Formula	Space group	Case	Functional	Remark	Result	experiment
Sc2O3	P63/mmc, No. 194	same cell size and shape as In2O3	GGA-PBEsol	doubtful: two programs disagree under PBEsol	lowest ω_opt(Γ) (< 0 if imaginary) -27.82 1/cm	-
Sn2Ca6O	Fm-3m, No. 225	-	r²SCAN	doubtful	hole eff. mass (directional harmonic avg.) 0.578 m₀	-
GaCuBeTe3	Cm, No. 8	-	r²SCAN	-	V/N 25.7 Å^3/atom	-
Be2Ru	P63/mmc	-	PET-OMAD-S (machine-learned potential)	-	V/N 9.4 Å^3/atom	-
Al2Ru	Fddd, No. 70	-	rev-vdW-DF2	-	V/N 14.0 Å^3/atom	-
Bi3AsS6	R3m, No. 160	-	rVV10	-	lowest ω_opt(Γ) (< 0 if imaginary) -61.48 1/cm	-
Ga4BSb5	R3m	on the lattice of Al4BSb5	GGA-PBEsol	-	computed band gap 0.00 eV	-
Pt3PdHf4Ge4	P-43m, No. 215	-	GGA-PBEsol	-	elastic modulus C44 81.53 GPa; Poisson's ratio (Hill) 0.324; speed of sound (longitudinal, polycrystalline) 4.440 km s⁻¹; polycrystalline transverse sound velocity 2.266 km s⁻¹; ΘD (elastic) 283.7 K	-
ZnCdSe2	P63mc, No. 186	same cell size and shape as HgZnSe2	HSE	-	computed band gap 1.67 eV	unstrained ZnCdSe2 (alloy, F-43m): band gap = 2.1 eV (experimental value quoted from Adachi's 2009 compilation)
ZnBaO2	Cmcm, No. 63	ε_biax = +1% in the (010) plane	r²SCAN	-	strain energy 1.697 meV per atom; average in-plane stress (tensile positive) 1.721 GPa	-
ZrHfCa2As4	P2/m, No. 10	-	HSE	-	computed band gap 0.00 eV	-
Ga2Fe	Fm-3m, No. 225	-	LDA	not the ground state; doubtful	V/N 14.4 Å^3/atom	-
Zn2HgCdSe3Te	P1, No. 1	-	r2SCAN+D3(BJ)	doubtful: it includes the strain energy of another functional's geometry	enthalpy of formation -0.58 eV/atom	-
HfAu2BaSe3S	P1, No. 1	-	r²SCAN	-	lowest ω_opt(Γ) (< 0 if imaginary) 30.29 1/cm; mean clamped-ion dielectric constant 6.410; n_avg (long-wavelength limit, mean over directions) 2.532	-
In4GaAsSb4	Imm2	+2.4% biaxial strain in the (001) plane	r²SCAN	-	a 4.624 Å; b lattice parameter 4.624 Å; c 31.11 Å; ρ_calc 5.447 g/cm3; average nearest-neighbor distance ⟨dNN⟩ 2.764 Å; shortest center-to-vertex distance in the Sb coordination polyhedron 2.720 Å	-
In2Ca2S5	P-3m1, No. 164	ε_biax = +0.8% in the (0001) plane	vdW-DF2	-	lowest ω_opt(Γ) (< 0 if imaginary) 32.71 1/cm	-
Pt2Se3Te	P3m1	at 1 GPa	rVV10	-	lowest ω_opt(Γ) (< 0 if imaginary) 37.34 1/cm	-
TlYSTe	R3m, No. 160	-	GGA-PBEsol	-	electron effective mass m* 0.94 m₀	-
IrKTe2	P63/mmc, No. 194	-	GGA-PBEsol	without LO-TO splitting	maximum zone-center phonon frequency (no LO-TO splitting) 182 1/cm	-
ZnNb4GeC2	P-6m2, No. 187	-	SG4	-	V/N 14.1 Å^3/atom	-
AuV8	I4/mmm, No. 139	-	PET-OMat-S (machine-learned potential)	-	enthalpy of formation -0.05 eV/atom	-
SnCuAgTi	F-43m, No. 216	-	HSE	-	computed band gap 0.00 eV	-
Cd3HgS2Te2	P3m1, No. 156	-	GGA-PBEsol	-	bulk modulus 48 GPa	-
AgPdSc4	Cmmm, No. 65	-	HSE	-	DOS near EF (about ±0.2 eV) 0.779 states/eV per atom	-